Simulation summary

compound & space group & case & theory & remark & result & experimental value \\
\hline
HfTi2N3 (110) surface & I4/mmm & d_slab = 4.3 Å & WC & - & near-Fermi-level density of states (DOS, window half-width ≈ 0.2 eV) 0.392 states/eV per atom & - \\
ordered Mg0.3Cd0.5Zn0.2S0.6Se0.4 & P1 & - & PET-OMat-S (machine-learned potential) & - & bulk elastic modulus 51 GPa & - \\
Sr2HfRuO6 (100) surface & I4/m & d_slab = 5.6 Å & DFT (PBEsol) & - & electron affinity (EA) 3.9 eV & - \\
ordered Ge0.5Si0.5O2 & P21 & - & DFT (PBEsol) & - & minimum nearest-neighbour distance 1.609 angstrom & - \\
ordered W0.5Mo0.5 & Cmmm & - & DFT (PBEsol) & - & near-Fermi-level density of states (DOS, window half-width ≈ 0.2 eV) 0.540 states/eV per atom; average Fermi velocity 7.582 10⁵ m/s & - \\
Mn2P2As3Cl3 & P31m & - & HSE06 hybrid DFT & - & computed band gap 0.0 eV & - \\
Cs2MnHgF6 & Fm-3m & - & DFT (PBEsol) & - & net magnetic moment μ 0.3 μB/atom & - \\
LaNi2Ge2 (100) surface & I4/mmm & d_slab = 6.2 Å & DFT (PBEsol) & - & near-Fermi-level density of states (DOS, window half-width ≈ 0.2 eV) 0.712 states/eV per atom & - \\
Fe & Fm-3m & Cu substituting for Fe, 1 in 27 & DFT (PBEsol) & doubtful & substitution energy 0.6 eV & - \\
Ba2ScTaO6 & P4/mmm & neutral scandium on the barium site (ScBa), 30-atom supercell, referenced to the pure elements & MACE-MPA-0 (machine-learned potential) & - & formation enthalpy -0.1 eV & - \\
SnGe2SeTe2 (11-20) surface & P3m1 & d_slab = 4.2 Å & DFT (PBEsol) & - & surface energy σ 0.3 J m⁻² & - \\
LaLuO3 & P3m1 & - & PBE+D3(BJ) & - & computed band gap 4.2 eV & LaLuO3 (Pnma): optical gap = 5.6 eV (at an unstated temperature, on a single crystal) \\